First-principles data

Q: What does r2SCAN meta-GGA give for the Au-Al compound AuAl in Pnma?
A: The volume is 17.3 Å^3/atom.

Task: estimate the PBE0 result for half-Heusler TaIrSn.
Answer: volume 19.6 Å^3/atom

Task: estimate the r2SCAN meta-GGA result for the calcium rhenium fluoride CaReF6 in Fm-3m.
Answer: volume 18.5 Å^3/atom

Task: estimate the DFT (PBE) result for ZrSi2-type HfGe2.
Answer: volume 18.1 Å^3/atom
When HfGe2 (Cmcm) is measured, the volume is 18.03 Å³/atom (diffraction).

Q: What does r2SCAN meta-GGA give for LiAuO2 in Pmmm?
A: The volume is 12.4 Å^3/atom.

Task: estimate the rev-vdW-DF2 result for KHCl2 in P6_3/mmc.
Answer: volume 29.3 Å^3/atom

Task: estimate the r2SCAN meta-GGA result for the Au-Ga-Sn compound Au3Ga2Sn in P6_3/mmc.
Answer: volume 20.2 Å^3/atom

Task: estimate the r2SCAN meta-GGA result for the K-Au-Sn compound K4Au5Sn in Cm (no spin).
Answer: volume 28.6 Å^3/atom